[r2SCAN+D3(BJ)] C5H5N3O in P-1, no. 2, at 4 gigapascals: cell volume per atom = 7.9 Å^3/atom; vs measured: C5H5N3O (P-1) at ambient pressure: volume 9.55 Å³/atom (10 K, diffraction)